Calculated properties

PBEsol run on SrRu2O6 in P-31m, -4.5% biaxial strain in the (0001) plane finished: E_strain = 39.55 meV/atom, mean in-plane normal stress in the tension-positive convention = -9.484 GPa
r2SCAN run on GaAlSe3 in Cc finished: cell volume per atom = 25.4 Å³ per atom
r2SCAN run on monoclinic ZrPbTeSe6 in Cm, monoclinic finished: bulk modulus K = 21 GPa
PBEsol run on cubic Mg4Au4Al3Ga in P-43m, cubic finished: bulk modulus K = 82 GPa
HISS run on AgMnO2 in C2/m, -2% biaxial strain in the (100) plane (remark: not the ground state) finished: calculated electronic band gap = 2.83 eV [lab value: unstrained AgMnO2 (C2/m): band gap 1.43 eV (powder, indirect optical transition)]
optB88-vdW run on tetragonal Fe2CoSi in I-4m2, tetragonal finished: magnetic moment per atom = 1.23 μ_B/atom [lab value: Fe2CoSi (F-43m): saturation moment per atom 1.22 μB (polycrystal, 5 K, SQUID magnetometry at 5 T)]
r2SCAN+D3(BJ) run on trigonal HfSn2S3Se3 in P3m1, trigonal (remark: without LO-TO splitting) finished: ω_max(Γ) = 335 cm^-1
HSE06 run on monoclinic NaNiO2 in P21/c, monoclinic finished: cell volume per atom = 9.8 Å³ per atom [lab value: NaNiO2 (C2/m): volume 9.98 Å³/atom (diffraction)]
PET-MAD-S 1.6 (machine-learned potential) run on tetragonal MgSc2Zr in P4/mmm, tetragonal (remark: without LO-TO splitting) finished: ω_max(Γ) = 220 cm^-1
HSE06 run on Ag3In2GaTe6 in C2 finished: calculated direct gap Eg,dir = 0.644 eV
r2SCAN run on tetragonal GeSi5 in I-4m2, tetragonal, -1% uniaxial strain parallel to [110] finished: cell parameter a = 3.858 Å, unit-cell edge length c = 16.45 Å, ρ_calc = 2.890 g/cm^3, mean NN distance = 2.360 Å, minimum first-shell coordination distance d_min of Ge = 2.387 Å, maximum distance from Ge to its first-shell neighbors = 2.387 Å
TM run on orthorhombic RbCN in Pmmn, orthorhombic finished: ΔEf = -0.32 eV/atom [lab value: RbCN (Fm-3m): formation enthalpy -117 kJ/mol (298.15 K)]
B1WC run on monoclinic Sn2Sb2Te5 in Cm, monoclinic finished: cell volume per atom = 32.0 Å³ per atom
vdW-DF run on rhombohedral BaSrAsBr in R3m, rhombohedral finished: cell volume per atom = 38.2 Å³ per atom
PET-OMAD-S (machine-learned potential) run on tetragonal AuCu2VSe4 in P-42m, tetragonal finished: elastic stiffness coefficient c44 = 14.50 GPa, isotropic Poisson ratio (VRH) = 0.283, longitudinal wave speed cL in a polycrystal = 3.123 km/s, speed of sound (shear waves, polycrystal) = 1.718 km/s, Debye temperature from elastic constants = 201.4 K
HSE06 run on cubic MgLaAuGa in F-43m, cubic finished: isotropic Poisson ratio (VRH) = 0.370, longitudinal wave speed cL in a polycrystal = 3.416 km/s, speed of sound (shear waves, polycrystal) = 1.552 km/s, Debye temperature from elastic constants = 183.6 K
HISS+SOC run on NaCuHgSnSSe3 in P1 finished: calculated electronic band gap = 1.30 eV
r2SCAN run on MgAg2SnSe3Te in Cm finished: cell volume per atom = 28.9 Å³ per atom
PBEsol run on orthorhombic PbCd3SeTe3 in Pmm2, orthorhombic finished: cell volume per atom = 35.3 Å³ per atom
PBEsol+D3 run on RbMgCl3 in Pm-3m, -0.5% biaxial strain in the (110) plane finished: E_strain = 0.433 meV/atom, mean in-plane normal stress in the tension-positive convention = -0.399 GPa
r2SCAN run on tetragonal Na5CuO2Te in P4/mmm, tetragonal finished: ΔEf = -1.25 eV/atom
LDA+SOC run on cubic IrRhCdPb in F-43m, cubic finished: calculated electronic band gap = 0.00 eV
LDA run on triclinic MgSc2SeSTe2 in P1, triclinic finished: calculated direct gap Eg,dir = 1.699 eV
PBEsol+DMFT run on HfMn2Pt9 in P-3m1 finished: maximum PM-phase persistent d-shell moment = 3.998 Bohr magnetons, maximum instantaneous local moment of a d shell = 4.095 Bohr magnetons